First-principles data

Cd4SSe2Te in P3m1, mercury substituting for cadmium (next to 1 S and 3 Se), 1 in 16 by PBE+D3(BJ) → substitution energy 0.89 eV
β-InSe in P63/mmc, freestanding sheet, 1 layer by HSE06@PBE → computed smallest direct gap 2.374 eV; vs experiment: InSe (P63/mmc): band gap 1.34 eV (as the energy of the lowest free exciton, at 17 K, by optical absorption, on a single crystal)
calcium hafnium zirconium sulfide Ca2HfZrS6 in Pmc21 by PBE → computed band gap 0.46 eV
BiSeI in Pnma, (010) surface, 8.4 Å film by PBE+D3(BJ) → computed band gap 1.92 eV; vs experiment: bulk BiSeI (Pnma): optical gap 1.28 eV (optical absorption)
gold oxide Au2O3 in Fdd2, nitrogen substituting for oxygen (2-fold site), 1 in 18 by optB86b-vdW → net spin moment of the cell 1 μB, largest spin moment on one atom 0.576 μB
InGaSSe in P-6m2 by LDA → computed widest gap near the Fermi level 0.386 eV, computed gap between filled and empty levels 0.386 eV
corundum-type Co2O3 by PBE → volume 8.7 Å³ per atom
titanium platinum silicide TiPtSi2 in Pm, neutral vacant platinum site (next to 2 Pt, 6 Si and 2 Ti), 32-atom cell by PBEsol → mean outward shift of the defect site's first shell of neighbours -0.071 Å, largest shift of a host atom 0.245 Å